ordered In₁.₅Al₀.₅O₃ [R3] was studied in DFT (PBE), where its volume equals 12.0 Å³ per atom.
Within AM05, scandium tantalate [I4̄m2] is found to have a volume of 13.2 Å³ per atom.
chalcopyrite silver aluminum telluride was studied in r2SCAN meta-GGA, where its volume equals 30.7 Å³ per atom. When AgAlTe2 (I-42d) is measured, the volume is 29.31 Å³/atom (diffraction).
Within rigid-ion Morse (force field), ordered Si₀.₅Ge₀.₅O₂ [P1] is found to have a volume of 20.1 Å³ per atom.